{"compound": "ScPtZn", "space_group": "Cmcm", "method": "DFT-r2SCAN", "density ρ [g/cm^3]": 9.887, "mean NN distance [Å]": 2.676, "lattice parameter along the a axis [Å]": 4.233, "length of lattice vector c [Å]": 5.240, "Sc-site bond length averaged over the 15 nearest neighbours [Å]": 3.093, "experiment": "a = 4.253, b = 9.184, c = 5.233 Å (single crystal, single-crystal X-ray diffraction, on the paper's own axes)"}
{"compound": "CuTlI4", "space_group": "I-4", "method": "DFT-PBEsol", "density ρ [g/cm^3]": 5.659, "mean NN distance [Å]": 2.607, "lattice parameter along the a axis [Å]": 6.131, "length of lattice vector c [Å]": 12.11, "Tl-site bond length averaged over the 4 nearest neighbours [Å]": 2.841}
{"compound": "Cd2 Hg1 S2 Se1", "space_group": "R3m, rhombohedral", "method": "DFT-HSE06", "density ρ [g/cm^3]": 5.873, "mean NN distance [Å]": 2.574, "lattice parameter along the a axis [Å]": 4.234, "length of lattice vector c [Å]": 31.07, "Cd-site bond length averaged over the 4 nearest neighbours [Å]": 2.579}
{"compound": "Fe1 Mn3", "space_group": "Pm-3m, cubic", "method": "DFT-r2SCAN", "density ρ [g/cm^3]": 8.884, "mean NN distance [Å]": 2.443, "lattice parameter along the a axis [Å]": 3.455, "average distance d_avg from Fe to the 12 nearest atoms [Å]": 2.443, "average distance d_avg from Mn to the 12 nearest atoms [Å]": 2.443}